A neutral O interstitial in Y5Ag2In (space group I4/mcm) (32-atom cell) was studied in LDA, where its D(E) averaged from about 0.4 eV below to about 0.4 eV above EF equals 1.197 states/eV per atom.
Within PBEsol, NbW2Mo3 (space group Cmmm) is found to have a D(E) averaged from about 0.4 eV below to about 0.4 eV above EF of 0.491 states/eV per atom.
Sc_Mg (12-fold site) in magnesium heptaboride (space group Imma, no. 74) (1 in every 4 substituted) was studied in PBEsol, where its energy of substitution equals -0.94 eV.
Within vdW-DF3-opt1, Ba2HgAsSb(010) surface (space group P21/m, no. 11) (14.1 Å slab) is found to have an ionisation energy of 3.95 eV.
Sc6FeSe2(10-10) surface (space group P-62m, no. 189) (12.7 Å slab) was studied in r2SCAN, where its D(E) averaged from about 0.2 eV below to about 0.2 eV above EF equals 0.863 states/eV per atom.
Within r²SCAN+D3(BJ), TaBSe (space group R-3m) is found to have a formation enthalpy of -0.89 eV atom⁻¹.
Au2Al(001) surface (space group I41/amd, no. 141) (11.4 Å slab) was studied in LDA, where its D(E) averaged from about 0.2 eV below to about 0.2 eV above EF equals 0.304 states/eV per atom.
Ru_Cu in stannite copper cadmium tin selenide (space group I-42m, no. 121) (1 in every 8 substituted) was studied in PBEsol (remark: doubtful), where its energy of substitution equals 2.16 eV.
Within PBEsol, Pd_Ni (site 2 of 4) in Pt3Ni4 (space group R3m, no. 160) (25% Pd substitution) is found to have a D(E) averaged from about 0.4 eV below to about 0.4 eV above EF of 1.441 states/eV per atom, a near-EF spin polarization of -45.70 %, a total spin moment per cell of 3.448 μB and a maximum site-projected spin moment of 0.864 μB.
Within LDA, V_Ta^× in TaNb2Si2 (space group P4/mbm, no. 127) (30-site supercell) is found to have a D(E) averaged from about 0.4 eV below to about 0.4 eV above EF of 0.455 states/eV per atom.
V_Mo^× in MoNi6Al (space group P4/mmm, no. 123) (32-atom supercell, referenced to the pure elements) was studied in r²SCAN+SOC, where its ΔEf equals 0.92 eV.
Sc_Sr in Sr2OsO6 (space group P-3, no. 147) (1 in every 6 substituted) was studied in HSE06 (remark: doubtful: it includes the strain energy of another functional's geometry), where its energy of substitution equals -1.48 eV.
Within PET-MAD-S 1.6 (machine-learned potential), Y2Pt6Al (space group C2/m, no. 12) is found to have a formation enthalpy of -1.13 eV atom⁻¹.
Hf4C2SbAs(11-20) surface (space group P-6m2, no. 187) (6.7 Å slab) was studied in r2SCAN, where its E_vac − EF equals 3.83 eV.
Within r2SCAN, Hf2ZrSiC4(11-20) surface (space group P3m1, no. 156) (5.2 Å slab) is found to have an E_surf of 1.93 J/m^2.
Within PET-OMAD-S (machine-learned potential), Pt8Ag(100) surface (space group I4/mmm, no. 139) (15.1 Å slab) is found to have an E_surf of 1.89 J/m^2.
Within r²SCAN+SOC, a bismuth dopant on an aluminum site in purple gold (AuAl2) (substitution level 1/32) is found to have a D(E) averaged from about 0.4 eV below to about 0.4 eV above EF of 0.287 states/eV per atom.
In experiments on GdIr2Si2 (I4/mmm), a = 4.06, c = 9.93 Å (X-ray diffraction). Within PBEsol, ThCr2Si2-type GdIr2Si2 (remark: not the ground state) is found to have an a-axis length of 4.046 Å and a c-axis lattice parameter of 9.954 Å.
Cd_Mn (4-fold site) in CuMn5S8 (space group I-4m2, no. 119) (1 in every 10 substituted) was studied in PBEsol+DMFT, where its largest lasting magnetic moment of any d shell in the paramagnetic regime equals 3.862 μB and its highest instantaneous on-site magnetic moment of the d electrons equals 3.996 μB.
Within HSE06, LiTl(110) surface (space group Pm-3m, no. 221) (16.9 Å slab) is found to have a computed band gap of 0.00 eV.
Within EAM (force field), Co5Pt6Ni (space group Immm) is found to have a bulk modulus B0 of 232 GPa.
Within Hartree-Fock, C_O (1-fold site) in tetragonal lead titanium oxide (space group P4mm, no. 99) (1 in every 18 substituted) (remark: doubtful: it relaxed to a cell whose proportions differ from the given one's by over 8%) is found to have a total spin moment per cell of 2 μB and a maximum site-projected spin moment of 1.976 μB.
Within PBEsol, CuAg3Cd2Ge2Se4Te4 (space group P1, no. 1) is found to have a formation enthalpy of -0.19 eV atom⁻¹.
Within HSE06, BeHgS2(11-20) surface (space group R3m, no. 160) (3.7 Å slab) is found to have an ionisation energy of 6.91 eV.
Al substituting for Mg in MgPt2 (space group I41/amd) (1 in 8) was studied in r2SCAN, where its D(E) averaged from about 0.4 eV below to about 0.4 eV above EF equals 0.396 states/eV per atom.
Within PET-OMAD-S (machine-learned potential), Sr_La (next to 3 As and 3 Se) in La8As4PSe3 (space group R-3m, no. 166) (1 in every 16 substituted) is found to have an energy of substitution of 0.00 eV.
KCaBiI6(11-20) surface (space group P312, no. 149) (7.9 Å slab) was studied in HSE12s, where its electron affinity χ equals 3.93 eV.
Gd2ZrO5 (space group Cmcm, no. 63) was studied in SevenNet-l3i5 (machine-learned potential) (remark: without LO-TO splitting), where its highest Γ-point phonon frequency equals 664 cm⁻¹.
The (110) surface of Ba6Mg2In (space group Fmmm) (11.2 Å film) was studied in r2SCAN, where its D(E) averaged from about 0.2 eV below to about 0.2 eV above EF equals 0.981 states/eV per atom.
Within r2SCAN, trirutile-type nickel tantalate(001) surface (13.5 Å slab) is found to have a net spin moment of 0.22 Bohr magnetons per atom.
Within PBEsol, Y3Sc2InN6 (space group Pmm2) is found to have a hole effective mass (harmonic mean over directions) of 0.398 m₀, a modulus of rigidity (Hill average) of 121.0 GPa, an E_Hill of 297.2 GPa, a highest Gamma-point phonon wavenumber of the calculated cell of 593.2 cm⁻¹, an alloy formation enthalpy from the Pmmm parent compounds YScN2 and YInN2 of 13.33 meV/atom and a Poisson's ratio νH in the Hill approximation of 0.228.
Au2Cu(100) surface (space group Pnma, no. 62) (8.3 Å slab) was studied in PBEsol, where its mean nearest-neighbour distance equals 2.664 Å, its vertical distance between the film's topmost and bottommost nuclei equals 7.204 Å and its min. internuclear distance equals 2.619 Å.